Computed values

| Crystal | Space group | System | Theory | Result | lab value |
|---|---|---|---|---|---|
| BaSrTi2O6 | P4/mmm | on the lattice of BaCaTi2O6 | GGA-PBEsol | C33 362.6 GPa; C44 116.8 GPa; Poisson's ratio νH in the Hill approximation 0.247; isotropic aggregate VP 7.879 km/s; polycrystalline transverse sound velocity 4.564 km/s; Debye temperature (elastic) 658.7 K | - |
| ordered Mg0.5Cd0.5Se | #156 | on the lattice of MgZnSe2 | vdW-DF2 | C33 88.23 GPa; C44 9.91 GPa | - |
| D022 TiAl3 | I4/mmm | - | GGA-PBEsol | C33 227.5 GPa; C44 98.05 GPa; Poisson's ratio νH in the Hill approximation 0.176; isotropic aggregate VP 8.260 km/s; polycrystalline transverse sound velocity 5.178 km/s; Debye temperature (elastic) 679.9 K | C33 217.5 GPa (tetragonal, single crystal), C44 92 GPa (tetragonal, single crystal), Poisson's ratio 0.196 (ultrasonic pulse echo), Debye temperature 681 K (single crystal, 295 K, from elastic constants, ultrasonic velocities) |
| MgI2 | #166 | - | r2SCAN+D4 | C33 18.11 GPa; C44 4.42 GPa; Poisson's ratio νH in the Hill approximation 0.251 | - |
| 1T-PtS2 | #164 | - | r2SCAN+D3(BJ) | C33 24.94 GPa; C44 26.48 GPa; Poisson's ratio νH in the Hill approximation 0.210 | - |
| BN | #187 | started as P-6m2 | rev-vdW-DF2 | C33 36.54 GPa; C44 6.22 GPa; Poisson's ratio νH in the Hill approximation 0.220 | BN (cubic, F-43m): Poisson's ratio 0.15 |
| wurtzite CdS | #186 | - | GGA-PBE | C33 86.78 GPa; C44 14.89 GPa; Poisson's ratio νH in the Hill approximation 0.356; isotropic aggregate VP 4.090 km/s; polycrystalline transverse sound velocity 1.935 km/s; Debye temperature (elastic) 218.5 K | C33 93.8 GPa (hexagonal, single crystal, constant electric field), C44 15.04 GPa (wurtzite), Poisson's ratio 0.38 (hexagonal, 293 K, polycrystal average from single-crystal data), longitudinal speed of sound 4.47 km/s, transverse speed of sound 1800 m/s (hexagonal, point group 6mm, single crystal, shear mode), Debye temperature 215 K (from elastic constants, low-temperature limit, T = 0) |
| InS | #160 | on the lattice of InSe | PBE+D3(BJ) | C33 6.10 GPa; C44 5.66 GPa | - |
| NbAs | #187 | - | GGA-PBE | C33 327.8 GPa; C44 165.4 GPa | - |
| NbN | I41md | - | LDA | C33 678.8 GPa; C44 235.3 GPa | - |
| CaAl2 | #139 | - | GGA-PBEsol | C33 72.74 GPa; C44 38.17 GPa | - |
| 1T-SnSSe | - | - | PBE+D3(BJ) | C33 31.15 GPa; C44 10.89 GPa | - |
| SnGe2 | P3m1 | - | GGA-PBEsol | C33 110.9 GPa; C44 29.75 GPa | - |
| rutile-type WO2 | - | - | r²SCAN | C33 551.3 GPa; C44 161.4 GPa; Poisson's ratio νH in the Hill approximation 0.279 | - |
| GeSi5 | P3m1 | - | r²SCAN | C33 200.2 GPa; C44 61.42 GPa; Poisson's ratio νH in the Hill approximation 0.208; theoretical Vickers hardness (Hv, empirical model) 10.21 GPa; isotropic aggregate VP 7.986 km/s; polycrystalline transverse sound velocity 4.849 km/s | - |
| Ti3AlC2 MAX phase | - | - | GGA-PBEsol | C33 310.9 GPa; C44 127.6 GPa; Poisson's ratio νH in the Hill approximation 0.182; isotropic aggregate VP 8.968 km/s; polycrystalline transverse sound velocity 5.589 km/s; Debye temperature (elastic) 791.6 K | Poisson's ratio 0.2 (295 K, pulse-echo ultrasound), longitudinal speed of sound 8.88 km/s (polycrystal, ultrasonic pulse-echo), transverse speed of sound 5.44 km/s (polycrystal, ultrasonic pulse-echo), Debye temperature 765 K (312 MAX phase, calorimetric) |
| GeSi11 | #146 | - | LDA | C33 214.4 GPa; C44 48.07 GPa | - |
| wurtzite CdSe | - | - | GGA-PBEsol | C33 82.36 GPa; C44 12.77 GPa; Poisson's ratio νH in the Hill approximation 0.370; isotropic aggregate VP 3.574 km/s; polycrystalline transverse sound velocity 1.624 km/s; Debye temperature (elastic) 179.0 K | C33 83.6 GPa (hexagonal), C44 13.2 GPa, Poisson's ratio 0.37, longitudinal speed of sound 3.86 km/s (300 K), transverse speed of sound 1.54 km/s (300 K), Debye temperature 181 K |
| In2AlBi3 | P3m1 | on the lattice of In2AlSb3 | r²SCAN | C33 94.76 GPa; C44 16.79 GPa; Poisson's ratio νH in the Hill approximation 0.349; isotropic aggregate VP 3.362 km/s; polycrystalline transverse sound velocity 1.620 km/s; Debye temperature (elastic) 168.6 K | - |
| 2H-MoSe2 | #194 | at 1 GPa | rev-vdW-DF2 | C33 66.95 GPa; C44 21.45 GPa | MoSe2 (P63/mmc) at ambient pressure: C33 54.9 GPa (femtosecond pump-probe), C44 17.75 GPa (Raman spectroscopy) |
| wurtzite CdTe | - | - | GGA-PBEsol | C33 72.18 GPa; C44 11.85 GPa; Poisson's ratio νH in the Hill approximation 0.349; isotropic aggregate VP 3.214 km/s; polycrystalline transverse sound velocity 1.549 km/s; Debye temperature (elastic) 160.3 K | CdTe (sphalerite, F-43m): Debye temperature 163 K (0 K); CdTe (zincblende, F-43m): Poisson's ratio 0.41, longitudinal speed of sound 3.4 km/s (300 K), transverse speed of sound 1.7 km/s (300 K) |
| Cs3MgCl5 | #140 | - | GGA-PBEsol | C33 22.33 GPa; C44 10.71 GPa; Poisson's ratio νH in the Hill approximation 0.260; isotropic aggregate VP 2.677 km/s; polycrystalline transverse sound velocity 1.526 km/s; Debye temperature (elastic) 155.9 K | - |
| ordered GaP0.5As0.25Sb0.25 | #111 | - | GGA-PBE | C33 101.6 GPa; C44 49.66 GPa; Poisson's ratio νH in the Hill approximation 0.232; theoretical Vickers hardness (Hv, empirical model) 6.153 GPa; isotropic aggregate VP 4.980 km/s; polycrystalline transverse sound velocity 2.941 km/s | - |
| Mg2STe | R3m | - | GGA-PBE | C33 75.23 GPa; C44 12.77 GPa; Poisson's ratio νH in the Hill approximation 0.334; isotropic aggregate VP 4.524 km/s; polycrystalline transverse sound velocity 2.258 km/s; Debye temperature (elastic) 247.4 K | - |
| RbC8 | #191 | - | PBE+D3 | C33 30.46 GPa; C44 3.94 GPa | - |
| ordered W0.5Mo0.5PCl | #187 | - | PBE+D3(BJ) | C33 69.20 GPa; C44 28.17 GPa | - |
| ReSeTe | #186 | - | PBE+D3(BJ) | C33 67.55 GPa; C44 26.58 GPa; Poisson's ratio νH in the Hill approximation 0.226 | - |
| ordered PbSe0.5Te0.5 | #166 | - | optB88-vdW | C33 65.66 GPa; C44 42.47 GPa; Poisson's ratio νH in the Hill approximation 0.259; isotropic aggregate VP 3.191 km/s; polycrystalline transverse sound velocity 1.819 km/s; Debye temperature (elastic) 189.1 K | - |
| In2GaP3 | P3m1 | - | GGA-PBE | C33 129.4 GPa; C44 31.45 GPa | - |
| LiHgC12 | #191 | - | GGA-PBEsol | C33 14.82 GPa; C44 0.94 GPa; Poisson's ratio νH in the Hill approximation 0.204 | - |
| InGaPSb | R3m | at 3 GPa | r²SCAN | C33 144.3 GPa; C44 26.88 GPa; Poisson's ratio νH in the Hill approximation 0.299; isotropic aggregate VP 4.720 km/s; polycrystalline transverse sound velocity 2.526 km/s; Debye temperature (elastic) 283.5 K | - |
| YPbPS | #123 | - | GGA-PBE | C33 154.4 GPa; C44 25.77 GPa; Poisson's ratio νH in the Hill approximation 0.252; isotropic aggregate VP 4.541 km/s; polycrystalline transverse sound velocity 2.615 km/s; Debye temperature (elastic) 297.0 K | - |